Formula  Symmetry  Case  Theory  Remark  Result  observed
ZnHgSe2  Pna21  (100) face, 14.3 Å film  HSE  -  theoretical band gap 1.52 eV  -
enargite-type Cu3PSe4  -  mercury incorporated on the copper sublattice (site 1 of 2), 16.7% Hg  HSE  -  theoretical largest gap near EF 0.354 eV; theoretical energy gap between occupied and unoccupied states 0.000 eV  undoped Cu3PSe4 (Pmn21): band gap 1.4 eV (powder, 295 K, diffuse reflectance)
Sc4Fe2SiGe3  Cm  -  HISS  -  total magnetic moment per atom 0.48 Bohr magnetons per atom  -
HgCd4O5  I4/m  (001) face, 4.7 Å film  N12  doubtful: it includes the strain energy of another functional's geometry  γ_surf 0.55 J/m2  -